MgTe in P42/mnm by DFT-PBEsol => unit cell dimension a 7.762 Å, c lattice constant 4.630 Å, density 3.617 g/cm3, average distance from each atom to its closest neighbor 2.773 Å, minimum first-shell distance around Mg 2.773 Å, d_max from Mg to its first coordination shell 2.807 Å [observed: MgTe (hexagonal, P63mc): density = 3.86 g/cm³]
1T-SnSe2, strained +1.5% in shear between [11-20] and [1-100] by HSE06+D3 => calculated smallest direct gap 1.948 eV, strain energy 0.743 meV/atom, shear stress component 0.597 GPa [observed: unstrained SnSe2 (P-3m1): smallest direct gap = 1.62 eV (optical measurement)]
BaTe in Pm-3m by PBEsol+D3(BJ) => mean atomic volume 34.8 Å³/atom [observed: BaTe (Fm-3m): volume = 42.62 Å³/atom (diffraction)]
BaPbWO6 in P312 by DFT-HSE06 => incompressibility 81 GPa